Ga4BAs5 (space group I-4) | HISS | calculated E_gap: 2.1 eV
rhombohedral Al₂O₃ (space group R3m), on the lattice of Ga2O3 | SCAN | calculated E_gap: 3.9 eV; vs experimental value: unstrained Al2O3 (phase not stated): band gap 8.8 eV
wolframite-type NiMoO₄, +2% biaxial strain in the (010) plane, other dimensions held | r2SCAN (remark: not the ground state) | calculated E_gap: 1.4 eV; vs experimental value: unstrained NiMoO4 (P2/c): band gap 1.7 eV (polycrystal, 295 K, optical reflectance edge)
orthorhombic TiTaNbC₃ (space group Imm2) | HSE06 | calculated E_gap: 0.0 eV
CuBiW2O8 (space group P1) | WC | calculated E_gap: 1.2 eV; vs experimental value: band gap 1.97 eV (powder, band-edge photoluminescence)
hexagonal SrZnSi (space group P6₃/mmc) | rev-vdW-DF2 | calculated E_gap: 0.0 eV
zinc-blende CdSe (space group F-43m), +1.2% biaxial strain in the (110) plane | HSE06 | calculated E_gap: 1.4 eV; vs experimental value: unstrained CdSe (zincblende, F-43m): band gap 1.7 eV (300 K)
Rb4ClBr3 (space group Pm-3m), -1.2% uniaxial strain along [110] | DD-RSH-CAM | calculated E_gap: 7.9 eV